First-principles data

[HSE06@PBE] Ge2STe in R3m, +1.5% biaxial strain in the (0001) plane, other dimensions held: theoretical minimum direct band gap = 0.596 eV
[r2SCAN] HfTiNi2Si2 in R3m, -1.5% biaxial strain in the (0001) plane, other dimensions held: theoretical minimum direct band gap = 1.216 eV
[r2SCAN+rVV10] HfPtS₄ in No. 1, at 6 GPa: theoretical minimum direct band gap = 0.662 eV
[PBE0@PBE] CdZnS₂ in No. 156, -2% biaxial strain in the (0001) plane: theoretical minimum direct band gap = 3.050 eV
[HSE06] CTe2 in P42/mnm, at 2 GPa: theoretical minimum direct band gap = 0.954 eV
[ωB97X] La₃Au₃Sb₄ in No. 220: theoretical minimum direct band gap = 4.465 eV [experiment: smallest direct gap = 0.7 eV (polycrystal, optical reflectivity)]
[HSE06] Pd2SeS3 in P21 (remark: doubtful): theoretical minimum direct band gap = 1.602 eV
[HSE06] GaBAs₂ in No. 160: theoretical minimum direct band gap = 1.004 eV
[PBE0] LiCd2InSe4 in I-42m, +3% biaxial strain in the (001) plane, other dimensions held: theoretical minimum direct band gap = 2.517 eV
[HSE06] CaGaAsO in No. 186, +0.75% shear strain between [0001] and [1-100]: theoretical minimum direct band gap = 2.486 eV, directionally averaged hole effective mass (harmonic mean) = 0.229 m_e, E(ε) − E(0) = 0.104 meV/atom, shearing stress (τ) = 0.228 GPa
[DD-RSH-CAM] C7H3ClN2O2 in P-1, +1.6% uniaxial strain along [010]: theoretical minimum direct band gap = 5.764 eV
[r2SCAN+D3(BJ)] Ga₃AlTeSe₃ in No. 156, +1.5% biaxial strain in the (0001) plane, other dimensions held: theoretical minimum direct band gap = 0.629 eV
[PBEsol] NaLiZnS2 in P3m1, on the lattice of NaLiZnSe2: theoretical minimum direct band gap = 1.455 eV [experiment: unstrained NaLiZnS2 (alloy, P-3m1): band gap = 3.41 eV (UV-Vis transmission)]
[HSE06] TiMnO3 in R3c: theoretical minimum direct band gap = 3.164 eV, largest atomic spin magnetic moment = 4.143 μ_B [experiment: ordered moment = 3.9 μB (for Mn, at 2 K, by neutron diffraction)]
[rev-vdW-DF2] Ga₆Al₂Se₅S₃ in No. 156, -1.5% biaxial strain in the (0001) plane: theoretical minimum direct band gap = 1.540 eV
[M06-2X] wadsleyite (magnesium orthosilicate), +3.6% biaxial strain in the (001) plane, other dimensions held: theoretical minimum direct band gap = 9.336 eV [experiment: unstrained Mg2SiO4 (forsterite, Pnma): band gap = 8.8 eV (298 K, approximate value)]
[vdW-DF2] KSeO4 in P-1, +2.25% uniaxial strain along [100]: theoretical minimum direct band gap = 3.394 eV
[rVV10] YBrClI in P-1: theoretical minimum direct band gap = 2.481 eV
[GW (G₀W₀@r2SCAN)] HfZrMo₄O₁₆ in No. 5: theoretical minimum direct band gap = 4.683 eV, median energy of optical excitations = 8.624 eV
[PBEsol] Ca2Pd2TeSeO12 in C2: theoretical minimum direct band gap = 1.843 eV
[GLLB-SC] RbHg₂ScTe₄ in No. 23: theoretical minimum direct band gap = 2.678 eV
[DD-r2SCANH] Cs₆OTe₂ in No. 164, at 0.5 GPa: theoretical minimum direct band gap = 3.459 eV, median energy of optical excitations = 6.953 eV
[DD-r2SCANH] Lu2ScAlO6 in C2/m, -3% uniaxial strain along [010]: theoretical minimum direct band gap = 6.534 eV
[r2SCAN] Ga₂STe₂ in No. 44, +1.5% biaxial strain in the (100) plane: theoretical minimum direct band gap = 1.863 eV